Calculated properties

| formula | symmetry | method | remark | volume [Å³/atom] | measured |
|---|---|---|---|---|---|
| body-centered cubic Nb | - | optB88-vdW | - | 18.1 | volume = 18.56 Å³/atom (diffraction) |
| zircon-type YbVO₄ | - | B3LYP | - | 13.2 | volume = 12.87 Å³/atom (diffraction) |
| C14 ZrAl2 | P63/mmc | BEEF-vdW | - | 17.7 | - |
| LiIn | Fd-3m | rVV10 | - | 20.9 | volume = 19.53 Å³/atom (diffraction) |
| cubic Cu₃CdTi₄O₁₂ | Im-3 | HSEsol | - | 9.8 | volume = 10.09 Å³/atom (diffraction) |
| AuTeI | P21/c | optB88-vdW | - | 33.5 | volume = 32.36 Å³/atom (diffraction) |
| monoclinic Pb₂O₃ | P2₁/c | RPBE | - | 17.1 | volume = 15.28 Å³/atom (diffraction) |
| CeMoO4Cl | Pc | r²SCANh | - | 15.7 | volume = 15.71 Å³/atom (297 K, diffraction) |
| tetragonal Na₂MnGe₂Se₆ | I4/mcm | vdW-DF-cx | - | 25.4 | volume = 26.19 Å³/atom (153 K, diffraction) |
| Cs2HgSn3Se8 | P212121 | LDA | - | 30.7 | volume = 33.20 Å³/atom (293 K, diffraction) |
| cubic perovskite CsCaCl₃ | Pm-3m | HSE06 | - | 32.2 | - |
| cubic HoN | Fm-3m | GGA-PBEsol | - | 14.0 | volume = 14.44 Å³/atom (diffraction) |
| CaF2-type CoSi₂ | - | r²SCAN | - | 12.5 | volume = 12.87 Å³/atom (diffraction) |
| B11 TiAu | P4/nmm | vdW-DF2 | - | 18.6 | TiAu (Pm-3m): volume = 17.23 Å³/atom (diffraction) |
| hexagonal InGaO₃ | P6₃/mmc | r²SCAN | - | 11.5 | volume = 11.42 Å³/atom (diffraction) |
| LaNiO2 | P4/mmm | optB88-vdW | - | 13.2 | - |
| A15 V₃Ge | Pm-3n | revPBE+D3 | - | 12.7 | volume = 13.65 Å³/atom (diffraction) |
| demicheleite-(Cl) (BiSCl) | - | revPBE | it relaxed far from the starting structure | 36.8 | volume = 25.79 Å³/atom (diffraction) |
| tetragonal HfAu | P4/nmm | MACE-MPA-0 (a learned potential that was trained on PBE), at its own relaxed structure and not DFT's | - | 19.2 | - |
| orthorhombic TiB | Pnma | PET-OMat (a learned potential that was trained on PBE), at its own relaxed structure and not DFT's | - | 10.7 | volume = 10.67 Å³/atom (diffraction) |
| Ni2SiO4 | Fd-3m | r²SCAN+D3 | - | 9.2 | volume = 9.30 Å³/atom (293 K, diffraction) |
| rhombohedral NaInSe₂ | R-3m | r²SCAN | - | 24.1 | volume = 23.79 Å³/atom (diffraction) |
| zircon-type ScPO4 | I41/amd | HSE06 | - | 10.5 | volume = 10.50 Å³/atom (diffraction) |
| TiOCl | Pmmn | r²SCAN0 | - | 17.7 | volume = 17.06 Å³/atom (diffraction) |